{"formula": "tetragonal Ti2Ru3IrAl2", "sg": "No. 119", "xc": "DFT-PBEsol", "lowest zone-center optical phonon frequency (negative if imaginary) [cm-1]": 141.9, "phonon resistivity ρph perpendicular to c at T = 300 K [μΩ·cm]": 18.55, "phonon-induced electrical resistivity in the c direction at 300 K [μΩ·cm]": 12.53, "λ": 0.238, "electronic mean free path at T = 300 K [nm]": 9.678}
{"formula": "rhombohedral MgCd2ZnO4", "sg": "No. 160", "xc": "MACE-MPA-0 (machine-learned potential)", "formation enthalpy [eV/atom]": -1.61}
{"formula": "tetragonal CuY3N2S2", "sg": "No. 115", "xc": "DFT-HSE06", "calculated Eg [eV]": 1.72}
{"formula": "orthorhombic B4PAsSb2", "sg": "No. 25", "xc": "DFT-PBEsol", "lowest zone-center optical phonon frequency (negative if imaginary) [cm-1]": 107.2, "average κL at 300 K [W/(m·K)]": 144.6, "orientation-averaged phonon thermal conductivity at 300 K for isotopically pure material [W/(m·K)]": 173.6}
{"formula": "orthorhombic Hf3VO8", "sg": "No. 71", "xc": "DFT-PBEsol", "magnetic moment [Bohr magnetons per atom]": 0.08}
{"formula": "cubic NaCaHgSb", "sg": "No. 216", "xc": "DFT-PBEsol", "electron effective mass m* [m₀]": 0.16}
{"formula": "tetragonal BaPdGa3", "sg": "No. 107", "xc": "LAK", "formation enthalpy [eV/atom]": -0.55}
{"formula": "hexagonal La2O3", "sg": "No. 164", "case": "uniaxial strain ε = -0.75% along [1-100]", "xc": "mBEEF", "energy relative to the unstrained structure [meV atom⁻¹]": 0.109, "uniaxial stress (tension positive) [GPa]": -0.328}
{"formula": "tetragonal Fr3LuF6", "sg": "No. 87", "xc": "DFT-r2SCAN", "remark": "without LO-TO splitting", "highest optical phonon frequency at Γ [cm-1]": 475}
{"formula": "triclinic Ti8Al2BiSb", "sg": "No. 2", "xc": "DFT-r2SCAN", "average bond length from Bi to its 12 closest atoms [angstrom]": 2.977}
{"formula": "orthorhombic Rb4Li2BiSb", "sg": "No. 38", "xc": "SevenNet-0+D3(BJ) (machine-learned potential)", "S-wave velocity of the polycrystalline material [km s⁻¹]": 1.318, "elastic-constant Debye temperature TD [K]": 128.9}
{"formula": "tetragonal Ba2PtCuN", "sg": "No. 123", "xc": "HSEsol", "lowest zone-center optical phonon frequency (negative if imaginary) [cm-1]": 42.63}
{"formula": "orthorhombic Cs2V2Br5Cl", "sg": "No. 38", "xc": "vdW-DF2", "remark": "not the ground state", "formation enthalpy [eV/atom]": -1.62}
{"formula": "monoclinic CsAlS2", "sg": "No. 15", "case": "uniaxial strain ε = +0.8% along [010]", "xc": "DFT-r2SCAN", "remark": "without LO-TO splitting", "highest optical phonon frequency at Γ [cm-1]": 525}
{"formula": "rhombohedral KScSe2", "sg": "No. 166", "xc": "PET-OMat-S (machine-learned potential)", "mean atomic volume [Å³ per atom]": 26.6}
{"formula": "tetragonal Ni2PdSi2", "sg": "No. 127", "xc": "GAM", "electronic DOS in a window of about ±0.2 eV centered on the Fermi energy [states/eV per atom]": 0.175}
{"formula": "BaFeRhP2", "sg": "I-4m2", "xc": "DFT-r2SCAN", "remark": "without LO-TO splitting", "highest optical phonon frequency at Γ [cm-1]": 401}
{"formula": "hexagonal Al2InP3", "sg": "No. 182", "xc": "DFT-HSE06", "lowest zone-center optical phonon frequency (negative if imaginary) [cm-1]": -58.48}
{"formula": "Si2C3", "sg": "C2/m", "xc": "DFT-PBEsol", "formation enthalpy [eV/atom]": 0.59}
{"formula": "LaGaOSe2", "sg": "Aem2", "xc": "DFT-PBEsol", "mean atomic volume [Å³ per atom]": 21.0}
{"formula": "monoclinic CaMgAsO4F", "sg": "No. 15", "case": "external pressure of 8 GPa", "observed": "CaMgAsO4F (C2/c) at ambient pressure: volume = 12.11 Å³/atom (diffraction)", "xc": "rMS-RPBEl", "mean atomic volume [Å³ per atom]": 11.9}
{"formula": "trigonal H2Cd2O3", "sg": "No. 164", "xc": "vdW-DF-cx", "lowest zone-center optical phonon frequency (negative if imaginary) [cm-1]": 81.11}
{"formula": "tetragonal ordered Ga0.25Al0.75N", "sg": "No. 115", "case": "(100) in-plane biaxial strain of +1%", "xc": "DFT-PBEsol", "lowest zone-center optical phonon frequency (negative if imaginary) [cm-1]": 179.7, "average κL at 300 K [W/(m·K)]": 105.3, "in-plane (⊥ c) lattice thermal conductivity at 300 K [W/(m·K)]": 126.7, "c-axis component of the lattice thermal conductivity tensor at 300 K [W/(m·K)]": 62.69, "orientation-averaged phonon thermal conductivity at 300 K for isotopically pure material [W/(m·K)]": 108.8}
{"formula": "trigonal NaInW2O8", "sg": "No. 164", "xc": "PET-OMat-S (machine-learned potential)", "second-order elastic constant C11 [GPa]": 92.69, "second-order elastic constant C12 [GPa]": 53.82, "second-order elastic constant C13 [GPa]": 21.58, "second-order elastic constant C33 [GPa]": 44.00, "second-order elastic constant C44 [GPa]": 1.60}
{"formula": "tetragonal ordered Ba0.5Sr0.5O", "sg": "No. 123", "xc": "rigid-ion Morse (force field)", "remark": "doubtful: the cell and its end members may not have kept one structure", "mixing energy relative to BaO and SrO in the Fm-3m structure [meV atom⁻¹]": 38.45}
{"formula": "tetragonal TiPtAl2", "sg": "No. 123", "xc": "EAM (force field)", "remark": "doubtful: it relaxed to a cell whose proportions differ from the given one's by over 8%", "second-order elastic constant C44 [GPa]": 41.71, "Poisson's ratio (Hill)": 0.372, "polycrystalline longitudinal sound velocity [km s⁻¹]": 4.743, "S-wave velocity of the polycrystalline material [km s⁻¹]": 2.143, "elastic-constant Debye temperature TD [K]": 285.0}
{"formula": "monoclinic Cu2HgSiSeTe3", "sg": "No. 8", "case": "uniaxial strain ε = -3.6% along [100]", "xc": "DFT-r2SCAN", "remark": "without LO-TO splitting", "highest optical phonon frequency at Γ [cm-1]": 376}
{"formula": "monoclinic HgGa2S2Se2", "sg": "No. 5", "case": "[100], [010] shear strain component = +4.5%", "xc": "DFT-PBEsol", "remark": "without LO-TO splitting", "highest optical phonon frequency at Γ [cm-1]": 342}
{"formula": "Pd3In", "sg": "Pm-3m", "case": "-1.5% biaxial strain in the (111) plane", "xc": "r2SCAN+SOC", "mean atomic volume [Å³ per atom]": 15.7}
{"formula": "Be2Hg4TeSe5", "sg": "Cm", "case": "-1.5% biaxial strain in the (001) plane", "xc": "DFT-PBEsol", "remark": "without LO-TO splitting", "highest optical phonon frequency at Γ [cm-1]": 510}
{"formula": "monoclinic Sc3BrCl2I6", "sg": "No. 8", "xc": "rVV10", "mean atomic volume [Å³ per atom]": 40.5}
{"formula": "H4GeNCl3", "sg": "R3", "case": "at 2 GPa", "xc": "HSE06+D3", "lowest zone-center optical phonon frequency (negative if imaginary) [cm-1]": 62.68}